Computed values

With DFT-HSE06, we obtain for CsK3Au2Bi2 (space group Pm) a calculated electronic band gap of 1.21 eV.
Calculations on the tantalum silicide TaSi2 (space group #70) with WC yield an average DOS within approximately ±0.2 eV of the Fermi level of 0.271 states/eV per atom.
Calculations on ZrAu2 (space group I4/mmm) with PET-OMAD-S (machine-learned potential) yield an elastic modulus C44 of 63.53 GPa and a ν_VRH of 0.383.
With DD-PBE0, we obtain for the francium palladium hydride Fr2PdH6 (space group #225) (under 3 GPa) a calculated minimum vertical band gap of 5.442 eV.
Calculations on RbTaSI3Cl (space group #1) with DFT-PBEsol yield an incompressibility of 9 GPa.
With PET-MAD-S 1.6 (machine-learned potential), we obtain for SrMgSF2 (space group P4mm) an incompressibility of 62 GPa.
With GW (G0W0@HSE06), we obtain for the lanthanum scandium indium nitride LaSc2InN4 (space group #139) a calculated minimum vertical band gap of 1.102 eV.
With PET-OMat-S (machine-learned potential), we obtain for the titanium gallium nitride Ti2GaN (space group #166) a minimum optical phonon frequency ω_min at the Γ point (imaginary modes negative) of 130.6 1/cm.
Calculations on scheelite-type ScVO4 with DFT-HSE06 yield a mean atomic volume of 10.4 Å^3/atom. Experiment gives ScVO4 (I41/amd) a volume of 11.79 Å³/atom (296 K, diffraction).
With DFT-r2SCAN, we obtain for Ga2SbS4 (space group #87) ((001) in-plane biaxial strain of +1.6%) a (001) out-of-plane strain of -0.232 %.
Calculations on MgGeP2 (space group I-42d) (+1.5% shear strain between [100] and [001]) with DFT-HSE06 yield a calculated minimum vertical band gap of 2.092 eV, a strain energy of 0.784 meV per atom and a tangential stress of 0.759 GPa. Experiment gives unstrained MgGeP2 (sphalerite, F-43m) a band gap of 2.0 eV.
Calculations on intermetallic Ti3InZn2 (space group #123) with vdW-DF3-opt1 yield an average DOS within approximately ±0.2 eV of the Fermi level of 1.080 states/eV per atom.
Calculations on In4Sb3Bi (space group #215) ((001) in-plane biaxial strain of +1.5%) with DFT-r2SCAN yield a crystal density of 5.874 g/cm^3, an average nearest-neighbor distance of 2.867 angstrom, a minimum distance from In to its nearest neighbors of 2.861 angstrom, a d_max from In to its first coordination shell of 2.911 angstrom and a (001) out-of-plane strain of -1.704 %.
With DFT-HSE06, we obtain for C49 HfGe2 ((001) in-plane biaxial strain of +1.5%) a mean atomic volume of 18.2 Å^3/atom. Experiment gives unstrained HfGe2 (Cmcm) a volume of 18.03 Å³/atom (diffraction).
With DFT-PBEsol, we obtain for the yttrium ruthenium germanide YRu2Ge2 (space group #139) (lattice fixed to that of CaRu2Ge2) an intrinsic resistivity at 300 K of 22.8 uOhm cm.
Calculations on the magnesium tin fluoride MgSnF6 (space group #225) (under 4 GPa) with DFT-r2SCAN yield a length of lattice vector a of 7.764 angstrom, a crystal density of 3.647 g/cm^3, an average nearest-neighbor distance of 1.936 angstrom, a minimum distance from Mg to its nearest neighbors of 1.934 angstrom, a d_max from Mg to its first coordination shell of 1.934 angstrom and a volume change of -4.271 %.
With TASK, we obtain for Pt3S4O2 (space group R3) a hole effective mass (harmonic mean over directions) of 0.962 m_e.
With DFT-r2SCAN, we obtain for K3ClBr2 (space group #164) (under 1 GPa) a mean atomic volume of 32.6 Å^3/atom.
Calculations on Na2ClBr (space group #166) with DFT-HSE06 yield a calculated electronic band gap of 5.47 eV.
With rVV10, we obtain for TeCl3 (space group Cm) a calculated electronic band gap of 2.37 eV.
Calculations on Sr2BaBN3 (space group P4/mmm) with DFT (LDA) yield a calculated electronic band gap of 0.00 eV.
With DFT-PBEsol, we obtain for the calcium zinc oxide CaZn3O4 (space group #38) a minimum optical phonon frequency ω_min at the Γ point (imaginary modes negative) of 47.02 1/cm.
Calculations on the magnesium hafnium nitride MgHfN2 (space group #166) with r2SCAN+rVV10 yield a mean atomic volume of 11.1 Å^3/atom.
With DFT-HSE06, we obtain for the potassium calcium bromide KCaBr3 (space group #63) ((001) in-plane biaxial strain of -0.75%) a length of lattice vector a of 4.256 angstrom, a b-axis length of 14.24 angstrom, a lattice constant c of 10.84 angstrom, a crystal density of 3.226 g/cm^3, an average nearest-neighbor distance of 2.979 angstrom and a minimum distance from Ca to its nearest neighbors of 2.891 angstrom.
With DFT-HSE06, we obtain for intermetallic RhNi2Mg3 (space group #123) a heat of formation of -0.34 eV/atom.
With PBEsol+D3(BJ), we obtain for F (space group #87) (under 1 GPa) a calculated electronic band gap of 2.27 eV.
With DFT-PBEsol, we obtain for KBa2TlI6 (space group R3) a Debye characteristic temperature from elastic data of 72.76 K.
Calculations on intermetallic TiCo2Pt (space group #123) ((001) in-plane biaxial strain of -0.75%) with DFT-r2SCAN (remark: doubtful) yield a (001) out-of-plane strain of 0.798 %.
With GW (G0W0@r2SCAN), we obtain for AgInGa4TeS3Se4 (space group #8) a calculated electronic band gap of 1.57 eV.
Calculations on Pb4CdS3Se2 (space group #107) ((110) in-plane biaxial strain of +0.75%) with MACE-MPA-0 (machine-learned potential) yield a minimum optical phonon frequency ω_min at the Γ point (imaginary modes negative) of -44.44 1/cm.
Calculations on the beryllium gallium aluminum selenide BeGaAlSe4 (space group #82) ((001) in-plane biaxial strain of +1.6%) with PET-OMAD-S (machine-learned potential) yield a mean atomic volume of 22.3 Å^3/atom.
Calculations on rocksalt AlN ((001) in-plane biaxial strain of -2.4%) with mBEEF yield a strain energy of 17.21 meV per atom and an avg. in-plane stress (+ = tension) of -14.37 GPa.